{"compound": "FeIr2Ga", "space_group": "Fm-3m, no. 225", "system": "pressure: 6 GPa", "method": "DFT (PBEsol)", "K_0 [GPa]": 286}
{"compound": "Cr2Ta2C3", "space_group": "C2/m, no. 12", "method": "HSE06 hybrid DFT", "K_0 [GPa]": 277}
{"compound": "Ba2CoCuN", "space_group": "P4/mmm, no. 123", "method": "HSE06 hybrid DFT", "K_0 [GPa]": 60}
{"compound": "La3Al2In4", "space_group": "C2/m, no. 12", "method": "PET-OMAD-S (machine-learned potential)", "K_0 [GPa]": 52}
{"compound": "CdAl4P4S", "space_group": "R3m, no. 160", "method": "PET-OMat-S (machine-learned potential)", "K_0 [GPa]": 76}
{"compound": "Sc3GeN", "space_group": "Pm-3m, no. 221", "method": "HSE12", "K_0 [GPa]": 128}
{"compound": "B2 NiAl", "space_group": "Pm-3m", "method": "r2SCAN meta-GGA", "remark": "doubtful", "K_0 [GPa]": 185, "experiment": "bulk modulus 158 GPa"}
{"compound": "Sc5TiRu8In2", "space_group": "P2/m, no. 10", "method": "DFT (PBEsol)", "K_0 [GPa]": 172}
{"compound": "WMnFeGa", "space_group": "P4222, no. 93", "method": "MACE-MPA-0 (machine-learned potential)", "K_0 [GPa]": 171}
{"compound": "Se2Te", "space_group": "C2", "method": "PET-MAD-S 1.6+D3(BJ) (machine-learned potential)", "remark": "doubtful: it relaxed to a cell whose proportions differ from the given one's by over 8%", "K_0 [GPa]": 18}
{"compound": "Co7Cu", "space_group": "Fm-3m, no. 225", "system": "in the Pd7Cu lattice", "method": "DFT (PBEsol)", "K_0 [GPa]": 29}
{"compound": "Cu2HgSiSSe3", "space_group": "Cm, no. 8", "method": "PET-OMat-S (machine-learned potential)", "K_0 [GPa]": 61}
{"compound": "Cd2PbO4", "space_group": "Pbam, no. 55", "method": "DFT (PBEsol)", "K_0 [GPa]": 131}
{"compound": "CrRhNi6", "space_group": "P4/mmm, no. 123", "method": "PET-OMat-S (machine-learned potential)", "K_0 [GPa]": 194}
{"compound": "Ni7Au2", "space_group": "P-62m", "method": "MACE-MPA-0 (machine-learned potential)", "K_0 [GPa]": 155}
{"compound": "Ca8Ir", "space_group": "Fm-3m, no. 225", "method": "SG4", "K_0 [GPa]": 19}